Simulation summary

Calculations on CoNbSi (F4̄3m) (+4.5% uniaxial strain along [111], other dimensions held) with DFT (PBEsol) (remark: without LO-TO splitting) yield a highest-frequency Γ mode without LO–TO splitting of 322 cm⁻¹.

Calculations on AlBaGa₂Zn (I4̄m2) with DFT (PBEsol) (remark: without LO-TO splitting) yield a highest-frequency Γ mode without LO–TO splitting of 251 cm⁻¹.

With r²SCAN+D3(BJ), we obtain for HfTe₆Ti₂ (P3̄1m) (remark: without LO-TO splitting) a highest-frequency Γ mode without LO–TO splitting of 251 cm⁻¹.

With MACE-MPA-0 (machine-learned potential), we obtain for ThCr2Si2-type Co₂Si₂Sr (+0.5% biaxial strain in the (001) plane) (remark: without LO-TO splitting) a highest-frequency Γ mode without LO–TO splitting of 324 cm⁻¹.

Calculations on AgSn₂ (Fm3̄m) with hybrid DFT (HSE06) (remark: without LO-TO splitting) yield a highest-frequency Γ mode without LO–TO splitting of 116 cm⁻¹.

With SOGGA, we obtain for MgNiScZn (F4̄3m) (remark: without LO-TO splitting) a highest-frequency Γ mode without LO–TO splitting of 286 cm⁻¹.

With MACE-MPA-0 (machine-learned potential), we obtain for CuGe₂IrMg₄ (P6̄m2) (remark: without LO-TO splitting) a highest-frequency Γ mode without LO–TO splitting of 318 cm⁻¹.

Calculations on GeNiPt (P4/nmm) with DFT (PBEsol) (remark: without LO-TO splitting) yield a highest-frequency Γ mode without LO–TO splitting of 286 cm⁻¹.

With DFT (r2SCAN), we obtain for CsRbHgO2 (I4mm) (remark: without LO-TO splitting) a highest-frequency Γ mode without LO–TO splitting of 615 cm⁻¹.

Calculations on BaO₃ (Aea2) with DFT (r2SCAN) (remark: without LO-TO splitting) yield a highest-frequency Γ mode without LO–TO splitting of 916 cm⁻¹.

Calculations on CaGa₂Pt₄Y (P6̄m2) with DFT (PBEsol) (remark: without LO-TO splitting) yield a highest-frequency Γ mode without LO–TO splitting of 228 cm⁻¹.

With DFT (PBEsol), we obtain for Ca₃MgO₄ (Pmmm) (remark: without LO-TO splitting) a highest-frequency Γ mode without LO–TO splitting of 525 cm⁻¹.

With hybrid DFT (HSE06), we obtain for NaSSeY (Cmm2) (on the lattice of YAgSSe) (remark: without LO-TO splitting) a highest-frequency Γ mode without LO–TO splitting of 399 cm⁻¹.

Calculations on Ge₄Hf₃Sb₄Zr (I4mm) (at 1 GPa) with DFT (PBEsol) (remark: without LO-TO splitting) yield a highest-frequency Γ mode without LO–TO splitting of 228 cm⁻¹.

In experiments on ZnS (F-43m), the highest zone-centre phonon is 277.5 cm⁻¹ (16 K, Raman scattering). Calculations on rock-salt ZnS (Fm-3m) with HISS (remark: without LO-TO splitting) yield a highest-frequency Γ mode without LO–TO splitting of 42 cm⁻¹.

With DFT (r2SCAN), we obtain for AsIn₄NP₂ (R3m) (at 8 GPa) (remark: without LO-TO splitting) a highest-frequency Γ mode without LO–TO splitting of 542 cm⁻¹.

Calculations on InO₂Ta (R3̄m) with DFT (r2SCAN) (remark: without LO-TO splitting) yield a highest-frequency Γ mode without LO–TO splitting of 470 cm⁻¹.

In experiments on unstrained In0.8Ga0.2As (alloy, F-43m), the highest zone-centre phonon is 250 cm⁻¹ (far-infrared reflectivity). Calculations on As₅GaIn₄ (Imm2) (-1% uniaxial strain along [100]) with DFT (PBEsol) (remark: without LO-TO splitting) yield a highest-frequency Γ mode without LO–TO splitting of 244 cm⁻¹.

When Sb2Te3 (rhombohedral) is measured, the highest zone-centre phonon is 165 cm⁻¹ (A1g mode). With DFT (PBEsol), we obtain for Sb₂Te₃ (Fdd2) (remark: doubtful: it relaxed to a cell whose proportions differ from the given one's by over 8%; without LO-TO splitting) a highest-frequency Γ mode without LO–TO splitting of 160 cm⁻¹.

Calculations on Cd2Hg2SeS2Te (Pm) (+2% uniaxial strain along [010], other dimensions held) with DFT (r2SCAN) (remark: without LO-TO splitting) yield a highest-frequency Γ mode without LO–TO splitting of 251 cm⁻¹.

Calculations on NbNiPt (C2/c) (+4.5% biaxial strain in the (001) plane) with hybrid DFT (HSE06) (remark: without LO-TO splitting) yield a highest-frequency Γ mode without LO–TO splitting of 264 cm⁻¹.

Calculations on AsKNa₂ (R3m) with PET-MAD-S 1.6 (machine-learned potential) (remark: without LO-TO splitting) yield a highest-frequency Γ mode without LO–TO splitting of 218 cm⁻¹.

Calculations on CaLaLiS₃ (C2/m) (on the lattice of CaYLiS3) with DFT (r2SCAN) (remark: without LO-TO splitting) yield a highest-frequency Γ mode without LO–TO splitting of 411 cm⁻¹.

Calculations on L12 HfPt3 (Pm-3m) (-2.25% biaxial strain in the (001) plane) with DFT (LDA) (remark: without LO-TO splitting) yield a highest-frequency Γ mode without LO–TO splitting of 189 cm⁻¹.

Calculations on FrGaO2 (I-42d) (-3.6% biaxial strain in the (001) plane, other dimensions held) with r²SCAN+D3(BJ)-ATM (remark: without LO-TO splitting) yield a highest-frequency Γ mode without LO–TO splitting of 883 cm⁻¹.

With PET-OMat-S (machine-learned potential), we obtain for AsCdGaSe (R3m) (on the lattice of CdInAsSe) (remark: without LO-TO splitting) a highest-frequency Γ mode without LO–TO splitting of 192 cm⁻¹.

Calculations on P₂VW (P3̄m1) with PET-OMat-S (machine-learned potential) (remark: without LO-TO splitting) yield a highest-frequency Γ mode without LO–TO splitting of 438 cm⁻¹.

Calculations on AlAuCsF₆ (C2) with DFT (r2SCAN) (remark: without LO-TO splitting) yield a highest-frequency Γ mode without LO–TO splitting of 645 cm⁻¹.

Calculations on Rh2PdAl (P4/mmm) with MACE-MPA-0 (machine-learned potential) (remark: without LO-TO splitting) yield a highest-frequency Γ mode without LO–TO splitting of 227 cm⁻¹.

Calculations on Ag₃V (Pm3̄m) with DFT (r2SCAN) (remark: without LO-TO splitting) yield a highest-frequency Γ mode without LO–TO splitting of 187 cm⁻¹.

With PET-OMat-S (machine-learned potential), we obtain for AlI₄LiNa₂ (I4/mmm) (remark: without LO-TO splitting) a highest-frequency Γ mode without LO–TO splitting of 195 cm⁻¹.

Calculations on C₆Nb₅V (P3̄m1) with DFT (PBEsol) (remark: without LO-TO splitting) yield a highest-frequency Γ mode without LO–TO splitting of 665 cm⁻¹.